## Cd3S2Se in No. 156, (0001) plane strained biaxially by -0.75%
PBE results
volume: 26.9 Å³/atom

## Hg6SSe5 in No. 156
PET-MAD-S 1.6 (machine-learned potential) results
volume: 29.2 Å³/atom

## β-lithium aluminide, (001) plane strained biaxially by +1.5%
PBEsol results
volume: 16.0 Å³/atom

## wurtzite CdO in P63mc
SevenNet-l3i5 (machine-learned potential) results
volume: 17.1 Å³/atom
expt.: CdO (Fm-3m): volume = 12.94 Å³/atom (diffraction)